Computed values

PBEsol gives rhombohedral TiVC2 (titanium vanadium carbide) in R-3m a DOS near E_F (about ±0.2 eV) of 0.407 states/eV per atom and a Fermi velocity averaged over the Fermi surface of 4.127 10⁵ m/s.
LDA gives monoclinic Sb2RuAlO6 in C2/m (at 3 GPa) a DOS near E_F (about ±0.2 eV) of 0.383 states/eV per atom.
GFN1-xTB (tight binding) gives orthorhombic Ge3Si2C in Imm2 (+3% uniaxial strain along [001], other dimensions held) a DOS near E_F (about ±0.2 eV) of 0.033 states/eV per atom, a total energy per atom referenced to zero strain of 6.923 meV/atom and a uniaxial stress (tension positive) of 3.771 GPa.
LDA (VWN) predicts that hcp Pt in P6_3/mmc has a DOS near E_F (about ±0.2 eV) of 1.753 states/eV per atom.
PBE gives hexagonal Mn2AlAs3 (manganese aluminum arsenide) in P-6m2 (at 3 GPa) a DOS near E_F (about ±0.2 eV) of 0.739 states/eV per atom, a DOS spin polarization near E_F of -29.24 % and a maximum local spin moment of 2.644 μB.
In the lab, NiAl (Pm-3m) at ambient pressure shows a melting point of 1911 K. r²SCAN predicts that B2 NiAl (at 5 GPa) has a DOS near E_F (about ±0.2 eV) of 0.390 states/eV per atom, a Fermi velocity averaged over the Fermi surface of 7.662 10⁵ m/s and a melting point of 2292 K.
r²SCAN predicts that CaY6Ag in P-6m2 has a DOS near E_F (about ±0.2 eV) of 1.814 states/eV per atom.
PBE predicts that orthorhombic V2H (vanadium hydride) in C222 (-1.6% biaxial strain in the (100) plane) has a DOS near E_F (about ±0.2 eV) of 0.666 states/eV per atom, a Fermi velocity averaged over the Fermi surface of 3.278 10⁵ m/s, a total energy per atom referenced to zero strain of 5.425 meV/atom and a mean in-plane stress σ_∥ (positive = tensile) of -5.725 GPa.
PBEsol gives a sheet of ordered Hf0.5Zr0.5SeTe (+1.5% uniaxial strain along a shortest lattice vector) (remark: doubtful) a DOS near E_F (about ±0.2 eV) of 0.127 states/eV per atom.
PBEsol predicts that HfVO4 in Cmmm (+1.5% biaxial strain in the (001) plane) has a DOS near E_F (about ±0.2 eV) of 0.629 states/eV per atom, a DOS spin polarization near E_F of 100 %, a maximum local spin moment of 1.022 μB and a mean in-plane stress σ_∥ (positive = tensile) of 4.724 GPa.
PBE gives TiTaN in Cmmm (+3.6% shear strain between [100] and [001]) a DOS near E_F (about ±0.2 eV) of 0.555 states/eV per atom, a total energy per atom referenced to zero strain of 7.269 meV/atom and a τ_shear of 4.954 GPa.
vdW-DF-cx predicts that monoclinic TiSnTe4 (titanium tin telluride) in P2/m (+2% uniaxial strain along [010]) has a DOS near E_F (about ±0.2 eV) of 0.558 states/eV per atom.
LDA gives orthorhombic Fe-Co compound Fe3Co in Cmmm a DOS near E_F (about ±0.2 eV) of 0.855 states/eV per atom, a Fermi velocity averaged over the Fermi surface of 3.183 10⁵ m/s, a DOS spin polarization near E_F of -16.45 % and a maximum local spin moment of 2.492 μB.
PBE+D4 predicts that orthorhombic ordered In0.75Ga0.25Bi in Pmm2 (+2.4% biaxial strain in the (100) plane) has a DOS near E_F (about ±0.2 eV) of 0.294 states/eV per atom, a total energy per atom referenced to zero strain of 3.595 meV/atom and a mean in-plane stress σ_∥ (positive = tensile) of 0.653 GPa.
rVV10 predicts that monoclinic PdPtGeSi in Pm (+1.5% biaxial strain in the (001) plane, other dimensions held) has a DOS near E_F (about ±0.2 eV) of 0.258 states/eV per atom.
LDA gives Si5C3Ge2 in R3m (at 2.5 GPa) (remark: doubtful: the k-mesh, or the interpolation on it, may be too coarse) a DOS near E_F (about ±0.2 eV) of 0.208 states/eV per atom.
PBE gives Nb3VCN3 in Pmm2 (-1% uniaxial strain along [010]) a DOS near E_F (about ±0.2 eV) of 0.547 states/eV per atom, a total energy per atom referenced to zero strain of 1.969 meV/atom and a uniaxial stress (tension positive) of -5.934 GPa.
PBE predicts that trigonal Na2CoFeO4 (sodium cobalt iron oxide) in P-3m1 (remark: doubtful) has a DOS near E_F (about ±0.2 eV) of 0.358 states/eV per atom and a DOS spin polarization near E_F of -9.36 %.
PBE predicts that trigonal ordered Sn0.25Si0.25Ge0.5 in P3m1 has a DOS near E_F (about ±0.2 eV) of 0.047 states/eV per atom.
PBEsol predicts that tetragonal Mn-Co-Pt compound Mn5Co4Pt in P4/mmm has a DOS near E_F (about ±0.2 eV) of 0.756 states/eV per atom, a DOS spin polarization near E_F of 74.18 % and a maximum local spin moment of 3.306 μB.
r²SCAN gives LiIrGa2 in Fm-3m a DOS near E_F (about ±0.2 eV) of 0.357 states/eV per atom and a Fermi velocity averaged over the Fermi surface of 8.764 10⁵ m/s.
r2SCAN+D3(BJ)-ATM predicts that trigonal CdCu3O4 (cadmium copper oxide) in P3m1 has a DOS near E_F (about ±0.2 eV) of 0.646 states/eV per atom, a DOS spin polarization near E_F of -78.55 % and a maximum local spin moment of 0.631 μB.
LDA predicts that monoclinic Ru-Ir-Co compound RuIrCo2 in C2/m (-1.6% uniaxial strain along [010]) has a DOS near E_F (about ±0.2 eV) of 1.432 states/eV per atom, a Fermi velocity averaged over the Fermi surface of 3.345 10⁵ m/s, a DOS spin polarization near E_F of -6.88 % and a maximum local spin moment of 1.209 μB.
LDA gives BaGd in Pm-3m (-2% biaxial strain in the (001) plane) (remark: doubtful) a DOS near E_F (about ±0.2 eV) of 3.466 states/eV per atom and a DOS spin polarization near E_F of -49.95 %.
PBE+D3(BJ) gives hcp Zn (+2% uniaxial strain along [0001], other dimensions held) a DOS near E_F (about ±0.2 eV) of 0.188 states/eV per atom and a uniaxial stress (tension positive) of 2.973 GPa.
PBEsol predicts that orthorhombic Au-Cu-Ni-Sn compound Au3CuNi2Sn2 in Amm2 (-3.6% uniaxial strain along [100], other dimensions held) has a DOS near E_F (about ±0.2 eV) of 0.465 states/eV per atom, a total energy per atom referenced to zero strain of 14.71 meV/atom and a uniaxial stress (tension positive) of -8.442 GPa.
PBEsol predicts that monoclinic Au-Zn-Al compound AuZn4Al5 in Cm (on the lattice of AuCu4Al5) has a DOS near E_F (about ±0.2 eV) of 0.353 states/eV per atom.
r²SCAN predicts that cubic ordered Nb0.75Ta0.25N in Pm-3m (on the lattice of Nb3VN4) (remark: doubtful) has a DOS near E_F (about ±0.2 eV) of 0.390 states/eV per atom.
PBE gives B2 NiTi in Pm-3m a DOS near E_F (about ±0.2 eV) of 1.434 states/eV per atom and a Fermi velocity averaged over the Fermi surface of 3.310 10⁵ m/s.
PBEsol predicts that cubic InSe (indium selenide) in Fm-3m (on the lattice of InTe) has a DOS near E_F (about ±0.2 eV) of 0.650 states/eV per atom and a Fermi velocity averaged over the Fermi surface of 6.580 10⁵ m/s.
vdW-DF-C09 predicts that monoclinic In3GaN3Sb in Pm has a DOS near E_F (about ±0.2 eV) of 0.208 states/eV per atom.
RPBE gives rhombohedral MoSiC2 in R3m a DOS near E_F (about ±0.2 eV) of 0.405 states/eV per atom and a Fermi velocity averaged over the Fermi surface of 2.982 10⁵ m/s.